Computed values

DFT (r2SCAN) run on SrGa4O7 (P63/m) finished: cell volume per atom = 12 Å3/atom; vs observed: SrGa4O7 (C2/c): volume = 14.11 Å³/atom (diffraction)
DFT (r2SCAN) run on tetragonal F8LiMg2Rh(110) surface (P-421m, #113) finished: surface energy γ = 0.8 J m⁻²
GW (G₀W₀@r2SCAN) run on Hf2Ta2O9 (Ima2), start: r²SCAN finished: calculated energy gap = 4.5 eV
r2SCAN+U run on Cs16Li16Co7O29(BO3) (P1) finished: formation energy from the elements = -1.7 eV per atom
r2SCAN+rVV10 run on BaAc2GeSe2 (Pmma), (100) surface finished: surface energy γ = 0.6 J m⁻²
DFT (r2SCAN) run on monoclinic N3Ti2V(10-1) surface (C2/m, #12) finished: surface energy γ = 1.5 J m⁻²
r2SCANh run on PdTi7Si16O46(O2) (P2) finished: calculated band gap including spin-orbit coupling = 2.62 eV, density ρ = 3.26 g cm⁻³, decomposition energy ΔEd (compound minus competing phases) = 89 meV/atom
DFT (r2SCAN) run on trigonal HfLaO6Sb(0001) surface (P312, #149) finished: surface energy γ = 1.1 J m⁻²
r2SCAN+rVV10 run on rhombohedral GeP2S6 (R3, #146) finished: density ρ = 2.84 g cm⁻³, decomposition energy ΔEd (compound minus competing phases) = 14 meV/atom, cohesive energy per atom = 3.55 eV per atom
DFT (r2SCAN) run on tetragonal P2Rh2Y (I4/mmm, #139) finished: formation energy from the elements = -1.2 eV per atom
DFT (r2SCAN) run on orthorhombic Cu2NiSi(100) surface (Cmce, #64), treated as non-magnetic finished: surface energy γ = 1.6 J m⁻²
DFT (r2SCAN) run on tetragonal BiK2Mg2Sb (P4mm, #99) finished: formation energy from the elements = -0.7 eV per atom